Computed values

* rhombohedral calcium stannate (space group R3̄): HSE06 hybrid DFT theoretical smallest direct gap 5.08 eV, theoretical band gap including spin-orbit coupling 4.80 eV; vs experiment: band gap 4.4 eV (powder, optical absorption)
* tetragonal Al₂Ni (space group I4/mmm): r2SCAN meta-GGA λ × mean-squared phonon energy from r2SCAN (SOC correction included, if any) 240 meV², electron-phonon-coupling-weighted log-average phonon energy 24.4 meV
* tetragonal CuSr₂O₃Cl (space group P4/nmm): r2SCAN+U+rVV10 atomic volume 15.2 Å³/atom
* monoclinic indium germanate: TASK theoretical band gap 3.88 eV; vs experiment: band gap 4.43 eV
* orthorhombic Ta₃O₈ (space group Pmma): r2SCANh (remark: the magnetic order is undecided) largest site-resolved magnetic moment 0.22 Bohr magnetons, volume magnetization μ0M 0.08 T, min(E_non-FM) − EFM 2 meV per magnetic atom
* monoclinic VNiO₄ (space group C2/c): HSE06 hybrid DFT formation enthalpy -1.78 eV atom⁻¹
* orthorhombic Al₉Co₃Nd₂ (space group Cmcm): r2SCAN meta-GGA formation enthalpy -0.49 eV atom⁻¹
* monoclinic ordered BeGeAs₀.₅P₁.₅ (space group C2): r2SCANh high-frequency dielectric constant 9.43, lowest zone-centre optical mode frequency 134 cm⁻¹, highest zone-centre phonon wavenumber with the longitudinal-optical (LO) correction 612 cm⁻¹
* chalcopyrite copper aluminum disulfide: r2SCAN meta-GGA atomic volume 18.3 Å³/atom; vs experiment: volume 18.57 Å³/atom (diffraction)
* orthorhombic HgMg₂(013) slab (space group Pnma): r2SCAN+rVV10 workfunction 3.98 eV
* MnGa(BO3)2 (space group P-1): r2SCAN+U volumetric mass density 4.54 g/cm3, energy relative to competing phases 10 meV atom⁻¹
* monoclinic Ti₅N₂(310) slab (space group C2/c): r2SCAN meta-GGA workfunction 3.66 eV
* rock-salt calcium telluride: PBE0 atomic volume 32.5 Å³/atom; vs experiment: volume 31.93 Å³/atom (diffraction)
* monoclinic Ti₈CN₃ (space group C2/m): r2SCAN meta-GGA volumetric mass density 4.82 g/cm3, energy relative to competing phases 37 meV atom⁻¹, crystal binding energy relative to isolated atoms 6.20 eV atom⁻¹, density of states at the Fermi level 0.61 per eV per atom
* tetragonal Ni₈Mo (space group I4/mmm): r2SCAN+rVV10 bulk modulus 243 GPa
* hexagonal Sn₂InCo₃(101̄3) slab (space group P6/mmm): r2SCAN+rVV10 surface energy 1.57 J/m²
* hcp Mg (space group P63/mmc): r2SCAN meta-GGA volumetric mass density 1.79 g/cm3, energy relative to competing phases -1 meV atom⁻¹, crystal binding energy relative to isolated atoms 1.71 eV atom⁻¹, density of states at the Fermi level 0.37 per eV per atom; vs experiment: density 1.74 g/cm³ (HCP, 298 K), cohesive energy 146 kJ/mol (sublimation enthalpy)
* orthorhombic silicon diarsenide: r2SCAN+rVV10 formation enthalpy -0.10 eV atom⁻¹; vs experiment: formation enthalpy -11.1 kJ/mol, or -0.03835 eV/atom (298 K, direct synthesis drop calorimetry)
* monoclinic Cu₂TlSe₃ (space group Cc): r2SCAN meta-GGA (remark: without scattering by electrons; metallic, and in good metals electrons carry most of the heat; the lattice part leaves out scattering by electrons, so may be too high) κL along a at 300 K (BTE, r2SCAN) 4.43 W m⁻¹ K⁻¹, phonon thermal conductivity along b at 300 K from r²SCAN Boltzmann transport calculations 3.94 W m⁻¹ K⁻¹, r2SCAN BTE lattice thermal conductivity along c at 300 K 4.39 W m⁻¹ K⁻¹, isotopically pure average lattice thermal conductivity at 300 K (r2SCAN, BTE) 4.27 W m⁻¹ K⁻¹, maximum directional lattice thermal conductivity at 300 K from the Boltzmann transport equation with r2SCAN 4.43 W m⁻¹ K⁻¹
* BiHgO3 (space group R3): r2SCAN meta-GGA magnetization M 0.00 Bohr magnetons per atom
* AcAs (space group Fm-3m), temperature: 300, bands: hse06, carriers: holes, doping: 19: r2SCAN's bands fitted to HSE06's (with spin-orbit coupling) SOC-included HSE06 gap of the input bands 0.27 eV
* Na4IrO5 (space group I4): r2SCAN meta-GGA formation enthalpy -1.40 eV atom⁻¹
* ilmenite-type zinc metatitanate: derived from AMSET without the carriers' screening of phonons (r2SCAN's bands fitted to HSE06's, with spin-orbit coupling), and from the phonons' Boltzmann equation (r2SCAN) peak n-type ZT at 900 K with the lattice thermal conductivity scaled from 300 K 0.182
* hexagonal Al₃Hf₅C (space group P6₃/mcm): r2SCAN meta-GGA shear modulus μ 82 GPa, Young's modulus of elasticity 202 GPa